Computed values

| crystal | symmetry | system | theory | remark | result | expt. |
|---|---|---|---|---|---|---|
| delafossite copper gallium oxide | R-3m, #166 | - | HSE | - | theoretical least direct gap 3.83 eV | CuGaO2 (Pna21): band gap 1.47 eV (powder, diffuse reflectance absorption edge) |
| CoBaON | P3₁, #144 | - | r²SCAN+rVV10 | - | volume 16.3 Å³ per atom | - |
| CuNi₂MnH | P4/mmm, #123 | - | r²SCAN | - | net magnetic moment 1.00 μB per atom | - |
| Sb₂TeSe₂ | R-3m, #166 | - | r²SCAN+D4 | - | theoretical band gap 0.46 eV | - |
| FeAgBa₂O₆ | Fm-3m, #225 | - | r²SCAN+U | - | volume 13.2 Å³ per atom | - |
| HfTiO₄ (hafnium titanate) | P2₁, #4 | - | r²SCAN | - | formation energy -3.49 eV per atom | HfTiO4 (orthorhombic alpha-PbO2 type, disordered, Pbcn): formation enthalpy -2034 kJ/mol (powder, 298 K, oxide-melt solution calorimetry with tabulated oxide enthalpies) |
| SnP₂Se₂S₄ | P1, #1 | gap: HSE06, wavelength: 589, thickness: 500 | r²SCAN with independent particles and HSE06's gap, where absorption reaches 1 per μm | by direct transitions alone, 0.30 eV above the indirect gap | photon energy at which absorption reaches 1 per μm 1.90 eV | - |
| K₄V₂O₇ (potassium pyrovanadate) | P-1, #2 | - | r²SCAN | - | theoretical band gap 3.91 eV | - |
| KY(SO₄)₂ (potassium yttrium sulfate) | P-3m1, #164 | - | HSE | - | theoretical band gap 7.06 eV | - |
| WCu₂O₄ | I4₁/a, #88 | - | r²SCAN | - | volume 21.1 Å³ per atom | WCu2O4 (P1): volume 12.58 Å³/atom (diffraction) |
| BiZnThN | P4/nmm, #129 | - | r²SCAN | - | formation energy -1.06 eV per atom | - |
| InMgPTe | I2₁2₁2₁, #24 | - | HSEsol | - | theoretical least direct gap 1.70 eV; density 4.30 g/cm³; energy above competing phases 84 meV/atom | - |
| AgAl2Cl7 | Cc | - | r²SCAN+rVV10 | - | density 2.60 g/cm³; energy above competing phases 29 meV/atom; cohesive energy 3.57 eV/atom | - |
| RbICl₂ (rubidium dichloroiodide) | R-3m, #166 | - | r²SCAN+rVV10 | - | formation energy -1.31 eV per atom | RbICl2 (Pnma): formation enthalpy -491.3 kJ/mol (powder, reaction calorimetry with aqueous silver nitrate) |
| Li₃MnCN₃ | P4/nmm, #129 | - | r²SCAN | - | formation energy -0.68 eV per atom | - |
| Mo₂Pd₃Cl₁₂ | P2/m, #10 | - | r²SCAN+U+rVV10 | - | density 4.16 g/cm³ | - |